Calculated properties

We ran SevenNet-0 (machine-learned potential) on NaNbWO6 [R3] (remark: without LO-TO splitting) and found that its highest optical phonon frequency at Γ is 954 cm^-1.

When Al3GaO6 [Cm] (+3% biaxial strain in the (010) plane) is calculated with GGA-PBE (remark: without LO-TO splitting), the highest optical phonon frequency at Γ is 733 cm^-1.

When a two-dimensional structure of GeS is calculated with GGA-PBE (remark: without LO-TO splitting), the highest optical phonon frequency at Γ is 335 cm^-1.

When trigonal Te [P3$_1$21, no. 152] ((0001) plane strained biaxially by +1.6%) is calculated with PBE+D3 (remark: without LO-TO splitting), the highest optical phonon frequency at Γ is 127 cm^-1. In the lab, unstrained Te (trigonal, P3121) shows a highest zone-centre phonon of 140 cm⁻¹ (300 K, Raman scattering).

We ran MACE-MPA-0 (machine-learned potential) on a two-dimensional structure of WS$_2$ (at the lattice parameters of WSe$_2$) (remark: without LO-TO splitting) and found that its highest optical phonon frequency at Γ is 395 cm^-1.

We ran GGA-PBE on Mg4SiGe [R-3m] (+1.6% biaxial strain in the (0001) plane) (remark: without LO-TO splitting) and found that its highest optical phonon frequency at Γ is 280 cm^-1.

We ran GGA-PBE on a two-dimensional structure of ordered In$_{0.5}$Ga$_{0.5}$S (at the lattice parameters of InGaSe$_2$) (remark: without LO-TO splitting) and found that its highest optical phonon frequency at Γ is 286 cm^-1.

When AlScSi$_2$O$_7$ [C2, no. 5] is calculated with GGA-PBE (remark: without LO-TO splitting), the highest optical phonon frequency at Γ is 1047 cm^-1.

When AgCuHgI4 [P222] (+2.4% biaxial strain in the (100) plane) is calculated with PBE+D3 (remark: without LO-TO splitting), the highest optical phonon frequency at Γ is 124 cm^-1.

We ran PET-MAD-S 1.6 (machine-learned potential) on InAlNSb [R3m] (remark: without LO-TO splitting) and found that its highest optical phonon frequency at Γ is 683 cm^-1.

When Fe2PtNi [Pmmm] is calculated with MACE-MPA-0 (machine-learned potential) (remark: without LO-TO splitting), the highest optical phonon frequency at Γ is 219 cm^-1.

We ran AM05 on CaCl$_2$ [Fm$\bar{3}$m, no. 225] (under biaxial strain of +3% in the (001) plane, other dimensions fixed) (remark: without LO-TO splitting) and found that its highest optical phonon frequency at Γ is 186 cm^-1.

We ran PBE+D3(BJ) on CdTeMoO$_6$ [P$\bar{4}$2$_1$m, no. 113] ((001) plane strained biaxially by +1.2%) (remark: without LO-TO splitting) and found that its highest optical phonon frequency at Γ is 930 cm^-1.

We ran MACE-MPA-0 (machine-learned potential) on TiNbCo$_4$ [F$\bar{4}$3m, no. 216] (remark: without LO-TO splitting) and found that its highest optical phonon frequency at Γ is 345 cm^-1.

We ran MACE-MPA-0 (machine-learned potential) on KTaO3 [Pm-3m] (remark: without LO-TO splitting) and found that its highest optical phonon frequency at Γ is 487 cm^-1. In experiments on it, the highest zone-centre phonon is 838 cm⁻¹ (cubic perovskite, 232 K, infrared reflectance).

When BC2N [P2221] is calculated with GGA-PBEsol (remark: without LO-TO splitting), the highest optical phonon frequency at Γ is 1241 cm^-1.